Compound, Space group, System, Theory, Remark, Result, measured
(010) InGa3As3Sb surface, "Cm, #8", 10.4 Å slab, PBE+D3, -, valence band maximum below the vacuum level 4.8 eV, -
(110) MgLiSn surface, "F-43m, #216", 6.7 Å slab, GGA-PBE, doubtful: it includes the strain energy of another functional's geometry, surface formation energy 0.5 J/m2, -
(11-20) TaVC surface, "P3m1, #156", 7.6 Å slab, PW91, -, work function Φ 3.6 eV, -
tetragonal perovskite BaTiO3, -, -, HSE, -, calculated largest energy gap near the Fermi level 3.335 eV; calculated E_LUMO − E_HOMO 3.335 eV, band gap 3.1 eV (single crystal)
(001) Pt surface, "Fm-3m, #225", 15.7 Å slab, GGA-PBEsol, -, ⟨dNN⟩ 2.748 angstrom; z_max − z_min of the slab's atomic positions 13.59 angstrom; minimum interatomic distance 2.730 angstrom, -
β-Sn, I41/amd, "(110) surface, 8.2 Å film", GGA-PBE, doubtful: it includes the strain energy of another functional's geometry, surface formation energy 0.5 J/m2, Sn (I41/amd): mean surface energy 0.68 J/m² (solid at melting point)
SrCu2O3, "Cmmm, #65", -, GGA-PBEsol, -, density of electronic states g(E) within roughly 0.4 eV on either side of the Fermi level 0.309 states/eV per atom, -
BiSbSe2Te, "R3m, #160", -, HSE06@PBE, -, calculated electronic band gap 0.7 eV, "BiSbSe2Te (tetradymite solid solution, R-3m): band gap 0.3 eV (77 K, scanning tunneling spectroscopy)"
(100) Ga2AlAsSb2 surface, "Imm2, #44", 8.6 Å slab, revTPSS, -, electron affinity 4.1 eV, -
α-LiAlO2, -, "-0.75% biaxial epitaxial strain on (0001), i.e. {111} referred to the cubic parent cell", GGA-PBEsol, -, unit cell dimension a 2.782 angstrom; c 14.21 angstrom, "unstrained LiAlO2 (R-3m): a = 2.8, c = 14.216 Å (powder, X-ray diffraction)"
FeCr2S4, "I41/amd, #141", "Ti_Cr center, 1/8 substitution", LDA, doubtful: it includes the strain energy of another functional's geometry, ΔE_sub -2.0 eV, -
C14 Mg2Y, "P63/mmc, #194", "Y_Mg^0 center (site 1 of 2), supercell size: 36 atoms, chemical potential limit: Y-rich", MACE-MPA-0 (machine-learned potential), -, formation energy E_f 0.3 eV, -